1. YMg<sub>10</sub>Ag<sub>2</sub> (space group No. 69), (012) facet: r2SCAN meta-GGA surface energy 0.9 J/m^2
2. wolframite indium niobate: r2SCAN+rVV10, without spin-orbit coupling, over all directions electron band mass 1.69 m_e
3. ordered CdTe<sub>0.25</sub>Se<sub>0.75</sub> (space group No. 25): r2SCAN meta-GGA calculated band gap 0.8 eV
4. RbYMnTe3 (space group Cmcm): HSE06 hybrid DFT calculated smallest direct band-gap energy E<sub>g</sub>,dir 2.32 eV
5. magnesium telluride (space group No. 216): HSE06 hybrid DFT calculated smallest direct band-gap energy E<sub>g</sub>,dir 3.27 eV, crystal density 3.73 g/cm^3, formation energy ΔE<sub>cp</sub> relative to the most competing phases -505 meV atom⁻¹; vs lab value: band gap 3.6 eV; MgTe (phase not stated): density 3.86 g/cm³ (hexagonal)
6. AgBiPtS<sub>2</sub> (space group No. 36): HSE06 hybrid DFT calculated smallest direct band-gap energy E<sub>g</sub>,dir 0.76 eV, calculated fundamental gap including spin–orbit effects 0.16 eV
7. ordered Hg<sub>0.0625</sub>Zn<sub>0.9375</sub>TiO<sub>3</sub> (space group No. 146): r2SCANh calculated fundamental gap including spin–orbit effects 4.09 eV, crystal density 5.49 g/cm^3, formation energy ΔE<sub>cp</sub> relative to the most competing phases 44 meV atom⁻¹
8. GeSe3 (space group P21/m): HSE06 hybrid DFT calculated band gap 0.3 eV; vs lab value: GeSe3 (amorphous): optical gap 2.09 eV (film, PECVD, as-deposited, contains hydrogen, Tauc plot)
9. ScNbO4 (space group P21/c): HSE06 hybrid DFT calculated smallest direct band-gap energy E<sub>g</sub>,dir 4.96 eV, calculated fundamental gap including spin–orbit effects 4.96 eV, crystal density 4.79 g/cm^3, formation energy ΔE<sub>cp</sub> relative to the most competing phases 17 meV atom⁻¹; vs lab value: ScNbO4 (monoclinic wolframite-type, P2/c): band gap 4.8 eV (powder, UV-vis diffuse reflectance)
10. SrTi2O5 (space group Pmmn): G0W0 with spin-orbit coupling calculated band gap 5.6 eV
11. Sr3GaGe3 (space group C2/m): r2SCAN meta-GGA bulk elastic modulus 42 GPa
12. Mg<sub>3</sub>Te<sub>2</sub>Se (space group No. 9), (010) facet, against: CdTe: r2SCAN meta-GGA depth of the valence band maximum below the vacuum level in semilocal DFT 6.16 eV, EA (semi-local DFT) 3.21 eV
13. Ti<sub>2</sub>VO<sub>5</sub> (space group No. 63): HSE06 hybrid DFT volume per atom 12 Å³/atom
14. NaSrSb (space group No. 62), (011) facet: r2SCAN meta-GGA surface energy 0.6 J/m^2
15. K<sub>2</sub>GeTe<sub>4</sub> (space group No. 14): r2SCAN meta-GGA average surface energy of the equilibrium crystal shape 0.13 J/m^2, area fraction of the dominant facet family in the Wulff shape 53 %, flatness of the Wulff polyhedron 2.406, elongation of the crystal's equilibrium form 1.53, E<sub>form</sub> (5 nm NP) -0.624 eV per atom
16. Cu<sub>3</sub>TaTe<sub>2</sub>Se<sub>2</sub> (space group No. 35): HSEsol net magnetization 0.0 Bohr magnetons per atom
17. Ba<sub>24</sub>CrTe<sub>15</sub>O<sub>72</sub> (space group No. 156): HSE06 hybrid DFT calculated band gap 3.1 eV
18. ordered HgTe<sub>0.2</sub>S<sub>0.8</sub> (space group No. 156): r2SCAN+rVV10 (remark: with most of the surface rearranged) flatness of the Wulff polyhedron 1, average surface energy of the equilibrium crystal shape 0.28 J/m^2
19. MgIn<sub>2</sub>GeN<sub>4</sub> (space group No. 121): r2SCAN meta-GGA crystal density 5.84 g/cm^3, formation energy ΔE<sub>cp</sub> relative to the most competing phases 40 meV atom⁻¹, cohesion energy 4.07 eV per atom
20. Lu<sub>3</sub>SbO<sub>7</sub> (space group No. 63): HSE06 hybrid DFT minimum vertical separation between the two lowest conduction bands near the CBM (HSE06, up to 5 eV) 1.83 eV
21. Hf3Ni2Si3 (space group Cmcm): r2SCAN meta-GGA net magnetization 0.0 Bohr magnetons per atom
22. orthorhombic GeS (space group Pnma): DD-r2SCANH with spin-orbit coupling calculated band gap 1.7 eV; vs lab value: band gap 1.77 eV (298 K)
23. CoNi<sub>7</sub>Si<sub>8</sub> (space group No. 2), Be in an interstitial position (Be<sub>i</sub>): r2SCAN meta-GGA (remark: sensitive to the k-mesh) Be–host binding energy for a single guest atom -0.75 eV
24. rhombohedral LaGaO3 (space group R-3c): DD-r2SCANH with spin-orbit coupling DD-r²SCANH direct–fundamental gap difference E<sub>g</sub>,dir − E<sub>g</sub> 0.12 eV
25. Ti<sub>3</sub>PdZn<sub>2</sub> (space group No. 99): r2SCAN meta-GGA (remark: the magnetic order is undecided) site magnetic moment (max.) 0.17 μB, saturation magnetization 0.03 T, abs(P(E<sub>F</sub>)) 4 %, lowest energy among non-FM spin configurations, referenced to FM 0.0 meV per magnetic atom
26. Y<sub>12</sub>Ag<sub>5</sub>In (space group No. 71): r2SCAN meta-GGA volume per atom 28 Å³/atom
27. GdNiBi (space group F-43m): DFT (PBEsol) formation energy from the elements -0.7 eV per atom
28. Be<sub>8</sub>PbSn<sub>7</sub>As<sub>12</sub>P<sub>4</sub> (space group No. 1), (100) facet: r2SCAN meta-GGA (remark: may be polar) surface energy 0.9 J/m^2
29. Ir<sub>8</sub>SiAs<sub>23</sub> (space group No. 6), (001) facet: r2SCAN meta-GGA surface energy 1.2 J/m^2
30. Ti<sub>2</sub>Ta<sub>2</sub>NbC<sub>5</sub> (space group No. 160), neutral C monovacancy (V<sub>C</sub>): r2SCAN meta-GGA total magnetic moment change ΔM upon vacancy formation 0.00 μB
31. Sc<sub>6</sub>Ni<sub>5</sub>Ru (space group No. 65), (100) facet, spin-paired calculation: r2SCAN meta-GGA work function 3.8 eV
32. γ-Fe<sub>2</sub>WO<sub>6</sub>, neutral O monovacancy (V<sub>O</sub>): r2SCAN+U total magnetic moment change ΔM upon vacancy formation 0.00 μB